{"formula": "CoAsTe", "sg": "P213", "case": "S substituting for As, 1 in 16", "xc": "hybrid DFT (HSE06)", "theoretical widest DOS gap near the Fermi level E_F [eV]": 1.004, "theoretical HOMO-LUMO energy gap ΔE_HL [eV]": 0.000}
{"formula": "BiSAt", "sg": "P21/m", "xc": "r²SCAN+D4", "theoretical widest DOS gap near the Fermi level E_F [eV]": 1.615, "theoretical HOMO-LUMO energy gap ΔE_HL [eV]": 1.615}
{"formula": "CdS", "sg": "R3m, #160", "xc": "DFT (r2SCAN)", "theoretical widest DOS gap near the Fermi level E_F [eV]": 1.612, "theoretical HOMO-LUMO energy gap ΔE_HL [eV]": 1.612, "experiment": "CdS (wurtzite, P63mc): band gap 2.5 eV (bulk)"}
{"formula": "anticotunnite Li2O", "case": "P-on-O substitution (P(O)), with 6.25% phosphorus", "xc": "hybrid DFT (HSE06)", "theoretical widest DOS gap near the Fermi level E_F [eV]": 4.017, "theoretical HOMO-LUMO energy gap ΔE_HL [eV]": 1.676, "total spin magnetic moment of the cell [μB]": 1, "maximum spin magnetic moment on a single atom [μB]": 0.331, "experiment": "undoped Li2O (Fm-3m): optical gap 6.6 eV (optical absorption)"}
{"formula": "Hf2TiS4Se2", "case": "neutral Se-on-S antisite (next to 2 Hf and 1 Ti) in a sheet, 27-atom cell", "xc": "hybrid DFT (HSE06)", "theoretical widest DOS gap near the Fermi level E_F [eV]": 1.084, "theoretical HOMO-LUMO energy gap ΔE_HL [eV]": 1.084}
{"formula": "ordered In0.25Ga0.375Al0.375N", "sg": "Cm, #8", "case": "neutral Al-on-Ga antisite defect (Al(Ga)) (site 2 of 3), 32-atom supercell", "xc": "DFT (r2SCAN)", "theoretical widest DOS gap near the Fermi level E_F [eV]": 1.905, "theoretical HOMO-LUMO energy gap ΔE_HL [eV]": 1.905}
{"formula": "AgNa2PO4", "sg": "I-42m, #121", "xc": "MS2", "theoretical widest DOS gap near the Fermi level E_F [eV]": 1.806, "theoretical HOMO-LUMO energy gap ΔE_HL [eV]": 1.806}
{"formula": "RbH3O2", "sg": "Cmc21", "case": "K substituting for Rb, 1 in 6", "xc": "hybrid DFT (HSE06)", "theoretical widest DOS gap near the Fermi level E_F [eV]": 5.958, "theoretical HOMO-LUMO energy gap ΔE_HL [eV]": 5.958}
{"formula": "La2SrS2F4", "sg": "I4/mmm, #139", "xc": "DD-r²SCANH", "theoretical widest DOS gap near the Fermi level E_F [eV]": 3.608, "theoretical HOMO-LUMO energy gap ΔE_HL [eV]": 3.608}
{"formula": "NbCo3Li2O8", "sg": "P6_3mc, #186", "case": "Ni-on-Co substitution (Ni(Co)), 1 out of 6", "xc": "hybrid DFT (HSE06)", "theoretical widest DOS gap near the Fermi level E_F [eV]": 1.551, "theoretical HOMO-LUMO energy gap ΔE_HL [eV]": 1.551, "total spin magnetic moment of the cell [μB]": 1, "maximum spin magnetic moment on a single atom [μB]": 0.912}
{"formula": "ordered In0.125Ga0.5Al0.375N", "sg": "P3m1, #156", "case": "neutral In-on-Ga antisite defect (In(Ga)) (site 1 of 4), 48-atom supercell", "xc": "LAK", "theoretical widest DOS gap near the Fermi level E_F [eV]": 1.640, "theoretical HOMO-LUMO energy gap ΔE_HL [eV]": 1.640}
{"formula": "Fr2TlRhF6", "sg": "Fm-3m", "xc": "vdW-DF2", "theoretical widest DOS gap near the Fermi level E_F [eV]": 2.127, "theoretical HOMO-LUMO energy gap ΔE_HL [eV]": 2.127}